Calculated properties

Calculations on Pd4Ag (No. 12) with r²SCAN yield a volume of 15.4 Å³/atom.

Calculations on Hg4Zn3Se2Te5 (R3m) with Stillinger-Weber (force field) yield an elastic constant C44 of 16.71 GPa, a Poisson's ratio (Hill average) of 0.340, a longitudinal speed of sound in a polycrystal of 3.179 km/s, a transverse speed of sound in a polycrystal of 1.565 km/s and an elastic Debye temperature of 169.1 K.

Calculations on zinc telluride (No. 181) (shear strain of +6.75% between the [0001] and [1-100] directions) with GGA-PBEsol (remark: without LO-TO splitting) yield a top optical phonon of 209 cm-1. In experiments on unstrained ZnTe (zinc blende, F-43m), the highest zone-centre phonon is 177 cm⁻¹ (single crystal, 300 K, off-resonance Raman).

Calculations on Be3HgTe4 (No. 215) with SCAN+rVV10 yield a volume of 24.9 Å³/atom.

With optB88-vdW, we obtain for NaRa2O6Br (No. 225) (under biaxial strain of -1.5% in the (001) plane) a lowest optical phonon at the zone centre (negative if imaginary) of 92.34 cm⁻¹.

With MS0, we obtain for YScIn2N4 (I-4m2) an energy of formation of -0.82 eV/atom.

With LDA, we obtain for SrCu3 (No. 166) an energy of formation of -0.05 eV/atom.

With GGA-PBEsol, we obtain for Pt7Ga (No. 225) a lowest optical phonon at the zone centre (negative if imaginary) of 46.37 cm⁻¹, an electron-phonon coupling constant λ of 0.485 and an electrons' mean free path at 300 K of 3.748 nm.

Calculations on InGa2As3 (No. 186) with GGA-PBEsol yield a volume of 24.5 Å³/atom.

With GGA-PBEsol, we obtain for ordered ZnS0.25Te0.75 (No. 160) a lowest optical phonon at the zone centre (negative if imaginary) of 34.58 cm⁻¹.

Calculations on NaHClF (No. 31) with r2SCAN+D3(BJ)-ATM yield a computed band gap of 5.61 eV.

With GGA-PBEsol, we obtain for La5Ag (No. 123) (ε_biax = +3% in the (110) plane, all other strains zero) (remark: without LO-TO splitting) a top optical phonon of 97 cm-1.